Co substituting for Fe in BaFe2Al9 (space group P6/mmm) (1 in 4) was studied in r2SCAN meta-GGA, where its DOS within ~0.4 eV of EF equals 0.486 states/eV per atom. MoVSSe3 (space group P3m1) (under -1% of biaxial strain in the (0001) plane) was studied in r2SCAN meta-GGA, where its DOS within ~0.4 eV of EF equals 0.228 states/eV per atom, its spin polarisation in the vicinity of the Fermi level equals -30.93 % and its largest on-site spin moment equals 1.002 μB. Within DFT (PBEsol), Sb substituting for Ge in Si2CGe (space group P3m1) (1 in 9) is found to have a substitution energy of 1.58 eV. Within PBE+D3(BJ), 1T-titanium disulphide (+1.5% biaxial strain in the (0001) plane) is found to have an a-axis length of 3.412 Å and a lattice parameter c of 5.477 Å. In the lab, unstrained TiS2 (P-3m1) shows a = 3.4 Å (powder X-ray diffraction). A neutral N vacancy defect (site 5 of 6) in GaIn5N6 (space group P3m1, #156) (36 atoms per supercell, pure elements as reference) was studied in DFT (PBE), where its E_f equals 1.52 eV. Within HSE06@PBE, ordered Hf0.5Zr0.5O2 (space group I4_1/a, #88) is found to have a calculated largest Eg near the Fermi energy of 6.278 eV and a calculated ε(lowest unoccupied) − ε(highest occupied) of 6.278 eV. A neutral P vacancy defect in In2NP (space group R3m, #160) (28 atoms per supercell, pure elements as reference) was studied in DFT-LDA (remark: doubtful: it includes the strain energy of another functional's geometry), where its E_f equals 0.60 eV. Within r2SCAN+D4, GaInO3 (space group R3) is found to have a calculated largest Eg near the Fermi energy of 2.300 eV and a calculated ε(lowest unoccupied) − ε(highest occupied) of 2.300 eV. As measured, GaInO3 (β-Ga2O3 type, C2/m) has a band gap of 3.3 eV (approximate). Within DFT-LDA, a free-standing 2D crystal of cadmium dichloride (space group R-3m, #166) (1 ML) is found to have a cleaving energy of 0.22 J/m². Within DFT (PBE), InCu3O2 (space group R-3m, #166) is found to have an average volume per atom of 16.6 Å3/atom. InB3N4 (space group Pm) was studied in DFT (PBEsol), where its a-axis length equals 4.552 Å, its lattice parameter b equals 2.650 Å, its lattice parameter c equals 5.760 Å, its crystallographic density Dx equals 4.888 g/cm3, its nearest-neighbor distance averaged over all atoms equals 1.562 Å and its avg. distance from In to its 4 NNs equals 2.125 Å. Within DFT (PBEsol), a neutral B vacancy defect in Ti4BNS2 (space group P-3m1, #164) (supercell of 32 atoms) is found to have an average outward displacement of the defect's nearest neighbors of 0.038 Å and a displacement d_max of the most displaced host atom of 0.038 Å. The (110) facet of zinc-blende aluminum monophosphide (space group F-43m, #216) (17.4 Å thick) was studied in HSE03, where its calculated band-gap energy equals 1.70 eV. In the lab, bulk AlP (F-43m) shows a band gap of 2.43 eV. Within SevenNet-l3i5 (machine-learned potential), a neutral N vacancy in BN (space group Fmm2) (24-atom cell, N-rich) (remark: doubtful: it includes the strain energy of another functional's geometry) is found to have an E_f of 6.50 eV. Within PBE+D3(BJ), ordered SnS0.5Se1.5 (space group P-3m1, #164) is found to have an a-axis length of 3.798 Å and a lattice parameter c of 23.82 Å. Within LAK, a free-standing 2D crystal of PbHgSeTe (space group P6_3mc, #186) (1 ML) (remark: doubtful) is found to have a valence band maximum below the vacuum level of 5.95 eV. Ga3SbS4 (space group I4/mmm, #139) was studied in MACE-MPA-0 (machine-learned potential), where its second-order elastic constant C44 equals 14.93 GPa. Within DFT (PBEsol), KTiSn2O6 (space group Amm2, #38) is found to have an E_f of -1.88 eV/atom. A neutral Ge vacancy defect (site 10 of 15) in ordered Ge0.9375Si0.0625 (space group P3m1, #156) (supercell of 48 atoms) was studied in PW91 (remark: doubtful), where its net spin magnetisation per cell equals 0.383 μB and its largest on-site spin moment equals 0.061 μB. A sheet of InTe (space group P63/mmc) (3 layers) was studied in DFT-LDA, where its valence band maximum below the vacuum level equals 5.00 eV. A neutral Si vacancy (next to 1 Mo, 6 Si, 4 Ti and 1 W) in Ti2WMoSi4 (space group Pmm2) (32-atom cell) was studied in DFT (PBEsol), where its DOS within ~0.4 eV of EF equals 0.542 states/eV per atom. Within PBE+D3(BJ), the (11-20) facet of CaAgAs (space group P6_3/mmc, #194) (6.6 Å thick) (remark: doubtful: the gap is so narrow that the bands may be crossed or inverted) is found to have a calculated band-gap energy of 0.08 eV. Bi4ZnCdS8 (space group I-4, #82) was studied in PBE+D3(BJ) (remark: doubtful: it includes the strain energy of another functional's geometry), where its enthalpy of mixing ΔH_mix from the I-42d end members Bi2CdS4 and Bi2ZnS4 equals 4.068 meV per atom. Within rVV10, a free-standing 2D crystal of ZrTiP2Cl2 (space group Pm, #6) (thickness of 3 layers) (remark: doubtful) is found to have a valence band maximum below the vacuum level of 6.51 eV. Within r2SCAN meta-GGA, a neutral Ba vacancy defect in matlockite-type BaFCl (supercell of 24 atoms) is found to have a calculated largest Eg near the Fermi energy of 6.475 eV and a calculated ε(lowest unoccupied) − ε(highest occupied) of 0.000 eV. The (111) facet of elemental iron (space group Fm-3m, #225) (7.9 Å thick) was studied in DFT (PBEsol), where its total magnetic moment per atom equals 0.65 μB per atom. Within HSE06@PBE, the (11-20) facet of hexagonal diamond elemental silicon (5.7 Å layer with hydrogen surface passivation) is found to have a calculated Eg^dir of 3.070 eV. When bulk Si (phase not stated) is measured, the smallest direct gap is 3.4 eV (4.2 K, at the Γ point). Within DFT (PBEsol), the (010) facet of Ti2VCN2 (space group Immm, #71) (8.3 Å thick) is found to have a nearest-neighbor distance averaged over all atoms of 1.997 Å, a vertical distance between the film's topmost and bottommost nuclei of 6.386 Å and a shortest interatomic distance of 1.886 Å. wurtzite zinc telluride was studied in HSE06 hybrid DFT, where its calculated band-gap energy equals 2.05 eV. Measurements on ZnTe (P63mc) find a band gap of 2.3 eV (nanostructure, micro-photoluminescence of single nanowires at room temperature). The (100) facet of ordered PtGe0.5Si0.5 (space group Pmma, #51) (9.9 Å thick) was studied in DFT-LDA, where its vacuum work function equals 5.06 eV. ZrCuSiAs (space group P4/nmm, #129) was studied in DFT (PBE), where its average volume per atom equals 16.4 Å3/atom. NbSiC2 (space group P3m1) was studied in DFT (PBEsol), where its a-axis length equals 3.205 Å and its lattice parameter c equals 21.74 Å.